Calculated properties

At the DFT (PBE) level, In4GaP4As (Cm) (+1% biaxial strain in the (001) plane) shows a harmonic average of the effective mass of holes over crystal directions of 0.104 m₀.
According to MACE-MPA-0 (machine-learned potential), Ga2NP (P3m1) has a mean atomic volume of 16.1 Å^3/atom.
According to rev-vdW-DF2, rock-salt titanium carbide (Fm-3m, no. 225) has a mean atomic volume of 10.1 Å^3/atom. When it is measured, the volume is 10.13 Å³/atom (diffraction).
According to PET-OMat-S (machine-learned potential), wurtzite AlN (P63mc) (+2.25% shear strain between [1-100] and [0001]) has an E<sub>strained</sub> − E<sub>unstrained</sub> of 1.939 meV/atom and a τ<sub>shear</sub> of 2.589 GPa.
According to B3LYP, CsAgO (I4/mmm, no. 139) (relaxed from I-4m2) (remark: doubtful: it includes the strain energy of another functional's geometry) has an energy difference ΔE with respect to the I4/mmm phase of 0.07 meV/atom.
At the MACE-MPA-0 (machine-learned potential) level, ordered PbMgSe<sub>0.5</sub>Te<sub>1.5</sub> (Pmmm, no. 47) shows a bulk modulus B<sub>0</sub> of 43 GPa.
At the DFT (PBEsol) level, HfTa<sub>5</sub>C<sub>6</sub> (P-3m1, no. 164) (under uniaxial strain of -1.2% in the [0001] direction) shows a near-Fermi-level density of states (DOS, window half-width ≈ 0.4 eV) of 0.291 states/eV per atom, an E<sub>strained</sub> − E<sub>unstrained</sub> of 2.580 meV/atom and a longitudinal stress in uniaxial tension (+) or compression (−) of -5.949 GPa.
According to PET-OMat-S (machine-learned potential), TaNiGe<sub>2</sub> (I4/mmm, no. 139) has a minimum optical phonon frequency ω<sub>min</sub> at the Γ point (imaginary modes negative) of -129.0 cm-1.
At the DFT (PBEsol) level, niobium pentoxide (Pmmn, no. 59) (remark: doubtful: it includes the strain energy of another functional's geometry) shows a formation enthalpy of -2.72 eV atom⁻¹. Experiment gives Nb2O5 (phase not stated) a formation enthalpy of -455.2 kcal/mol, or -2.82 eV/atom (298 K, combustion calorimetry).
At the DFT (PBEsol) level, Ga3AlP3Sb (P3m1) (+1.5% biaxial strain in the (10-10) plane) shows a c lattice constant of 13.30 Å, a mass density of 4.134 g/cc, a mean nearest-neighbour (NN) spacing of 2.415 Å, a shortest center-to-vertex distance in the Sb coordination polyhedron of 2.570 Å, a maximum first-shell Sb–neighbour separation r<sub>max</sub> of 2.666 Å and a strain along the (10-10) plane normal of -0.985 %.
At the DFT-LDA level, defect chalcopyrite zinc gallium selenide (I-4, no. 82) (biaxial ε<sub>∥</sub> = +3%, (001) plane) shows a mean atomic volume of 23.4 Å^3/atom.
At the revTPSS level, IrCo<sub>3</sub> (P-6m2, no. 187) (biaxial ε<sub>∥</sub> = +1%, (0001) plane) shows a magnetic moment per atom of 1.36 μB per atom.
According to AM05, cubic perovskite SrNbO<sub>3</sub> (Pm-3m, no. 221) (biaxial ε<sub>∥</sub> = +2.4%, (001) plane) (remark: doubtful: the k-mesh, or the interpolation on it, may be too coarse) has a D(E<sub>F</sub>) of 0.261 states/eV per atom.
At the optB86b-vdW level, ordered YSc<sub>2.5</sub>In<sub>0.5</sub>N<sub>4</sub> (C222, no. 21) shows a calculated lowest direct band-gap energy E<sub>dir</sub> of 0.495 eV.
According to PET-MAD-S 1.6 (machine-learned potential), ordered Ba<sub>0.5</sub>Ca<sub>0.5</sub>CuSi (Pmm2, no. 25) has a bulk modulus B<sub>0</sub> of 58 GPa.
At the WC level, Ti<sub>3</sub>V<sub>3</sub>GeSi<sub>2</sub> (P-62m, no. 189) shows a magnetic moment per atom of 0.15 μB per atom.
At the rSCAN level, ordered Ta<sub>0.5</sub>Nb<sub>0.5</sub>Bi (Cm, no. 8) shows a calculated band gap of 0.00 eV.
According to PBE+U, SrNiInF<sub>7</sub> (C2/c, no. 15) has a formation enthalpy of -3.06 eV atom⁻¹.
According to HSEsol, a sheet of CdF2 (+3.2% uniaxial strain along a shortest lattice vector, other dimensions held) has an EA of 4.51 eV.
According to r²SCAN+rVV10, InAlO3 (R3m) (-2% biaxial strain in the (11-20) plane) has a mean atomic volume of 10.6 Å^3/atom.
At the PET-OMat-S (machine-learned potential) level, Ga5Sb4As (R3m) shows a bulk modulus B<sub>0</sub> of 46 GPa.
According to r²SCAN+rVV10, NiAuCuAl (F-43m) (remark: doubtful: it includes the strain energy of another functional's geometry) has a formation enthalpy of -0.21 eV atom⁻¹.
At the HSE06 hybrid DFT level, ordered Sc<sub>0.75</sub>In<sub>0.25</sub>N (C2/m, no. 12) shows a calculated band gap of 2.06 eV.
According to WC, germanium telluride (P6<sub>3</sub>/mmc, no. 194) has a mean atomic volume of 27.1 Å^3/atom. In the lab, GeTe (Fm-3m) shows a volume of 27.27 Å³/atom (diffraction).